First-principles data

crystal & space group & system & functional & remark & mean atomic volume [Å^3/atom] & observed \\
\hline
B19 MoPt & - & - & SevenNet-l3i5 (machine-learned potential) & - & 15.5 & - \\
Cr4Ir3Rh & I4/mmm & - & PBEsol & - & 12.7 & - \\
WRu$_{3}$Al$_{2}$ & P4/mmm & +2% biaxial strain in the (100) plane & PET-OMat-S (machine-learned potential) & - & 14.4 & - \\
TiIr$_{2}$In & I4/mmm & - & PBEsol & - & 15.4 & - \\
LaYCu2Se4 & P-3m1 & - & BLYP & - & 33.4 & - \\
HfSi$_{2}$ (hafnium disilicide) & P6$_{2}$22 & - & MACE-MPA-0 (machine-learned potential) & - & 16.0 & HfSi2 (Cmcm): volume 16.23 Å³/atom (diffraction) \\
LuSc$_{2}$N & R-3m & - & PBEsol & - & 18.3 & - \\
NbTiC & P4/nmm & - & PBEsol & - & 13.3 & - \\
TlBiO4 & Cmmm & - & r²SCANh & doubtful: the cells may differ in a second way, such as a distortion that only some of them made, so their differences needn't come from the stated change & 14.1 & - \\
Ti$_{2}$HfVGe$_{2}$ & P-4m2 & - & HSE06 & - & 16.6 & - \\
half-Heusler MgPtSb & F-43m & - & r2SCAN & - & 20.8 & - \\
Ta$_{2}$W$_{3}$V$_{4}$ & P-3m1 & - & BEEF-vdW & - & 15.4 & - \\
Ta3Ir6Cu2Au & Immm & - & HSE06 & - & 14.8 & - \\
ordered NaCl$_{0.5}$Br$_{0.5}$ & R-3m & - & r²SCAN+rVV10 & - & 23.4 & - \\
CaZn2SiGe & Cmcm & - & r2SCAN & - & 18.5 & - \\
BeZnGe$_{2}$As$_{4}$ & I-4 & +1% uniaxial strain along [110] & HSE06 & - & 21.3 & - \\
CaHgI2 & R-3m & - & PBEsol & - & 40.1 & - \\
scheelite-type yttrium orthovanadate & - & -3% biaxial strain in the (100) plane & MACE-MPA-0+D3(BJ) (machine-learned potential) & - & 11.8 & unstrained YVO4 (I41/amd): volume 13.28 Å³/atom (diffraction) \\
Ca2CuO3 & Immm & +2% biaxial strain in the (100) plane & PBEsol & - & 12.6 & unstrained Ca2CuO3 (Immm): volume 12.56 Å³/atom (diffraction) \\
V$_{2}$B & I4/mcm & - & rMS-RPBEl & - & 10.5 & - \\
OCl$_{2}$ & I4$_{1}$/amd & - & r²SCAN+D3(BJ) & - & 21.6 & - \\
GeSbSe$_{3}$ & R-3 & +1% uniaxial strain along [1-100] & HSE06+D3(BJ) & - & 25.3 & - \\
CuPt$_{2}$Zn & I-4m2 & - & TM & - & 13.8 & - \\
ζ′-Au$_{5}$Sn & - & - & CHGNet 0.3.0 (machine-learned potential) & - & 19.1 & volume 17.88 Å³/atom (diffraction) \\